Simulation summary

crystal & space group & system & theory & remark & result & experiment \\
\hline
Zn2N & Pnnm, No. 58 & at the lattice parameters of Co2N & PET-OMat-S (machine-learned potential) & - & minimum optical phonon frequency ω_min at the Γ point (imaginary modes negative) -134.5 1/cm & - \\
RuIr4 & R-3m, No. 166 & - & HSE & - & average volume per atom 13.8 Å^3/atom & - \\
Zr3MoRu2 & P4/mmm, No. 123 & - & PBEsol+SOC & - & mean density of states in a window of roughly ±0.2 eV centred on E_F 0.713 states/eV per atom & - \\
orthorhombic SiS2 & Ibam, No. 72 & uniaxial strain ε = -0.5% along [100] & r2SCAN+D3(BJ) & without LO-TO splitting & top zone-centre optical mode 626 1/cm & unstrained SiS2 (bulk chain structure of edge-sharing tetrahedra, Ibam): highest zone-centre phonon 630 cm⁻¹ (Raman) \\
LiNaGa2S4 & I-4, No. 82 & - & revTPSS & - & ΔH_f -1.00 eV per atom & - \\
TaTiMo10 & C2/m, No. 12 & - & HSE03 & - & computed bandgap 0.00 eV & - \\
Pt2AuCu & P4/mmm, No. 123 & - & r2SCAN-L & - & mean density of states in a window of roughly ±0.2 eV centred on E_F 0.886 states/eV per atom; avg. Fermi velocity v_F 3.852 10⁵ m/s & - \\
Cs2Mg3Zr2S8 & P-1, No. 2 & - & GGA-PBEsol & - & ΔH_f -1.46 eV per atom & - \\
CdAl2GeSbAs3 & Cm, No. 8 & - & PET-OMat-S (machine-learned potential) & - & bulk elastic modulus 54 GPa & - \\
Ca4AsSbO & I4mm & - & MACE-MPA-0 (machine-learned potential) & - & minimum optical phonon frequency ω_min at the Γ point (imaginary modes negative) 77.34 1/cm & - \\
Cd3ZnS2Te2 & R3m, No. 160 & - & Stillinger-Weber (force field) & - & average volume per atom 27.8 Å^3/atom & - \\
AuPd2Sn & I-4m2, No. 119 & - & PET-OMat-S (machine-learned potential) & - & G_VRH 19.40 GPa; isotropic Young's modulus in the Voigt–Reuss–Hill (VRH) scheme 55.43 GPa; second-order elastic constant C11 148.1 GPa; second-order elastic constant C12 140.6 GPa; second-order elastic constant C13 112.9 GPa; second-order elastic constant C33 147.9 GPa & - \\
Pd4AuSn & C2, No. 5 & - & r²SCAN & - & computed bandgap 0.00 eV & - \\
Hf2NbV5S12 & P1 & - & r²SCAN & - & minimum optical phonon frequency ω_min at the Γ point (imaginary modes negative) 67.84 1/cm & - \\
CaO3 & Aea2, No. 41 & +1% (001) biaxial strain & r²SCAN & - & longest center-to-vertex distance in the Ca coordination polyhedron 3.077 angstrom; lattice strain perpendicular to the (001) planes -0.956 % & - \\
AgLiCu2Br4 & I222, No. 23 & at the lattice parameters of KLiCu2Br4 & r²SCAN & without LO-TO splitting & top zone-centre optical mode 266 1/cm & - \\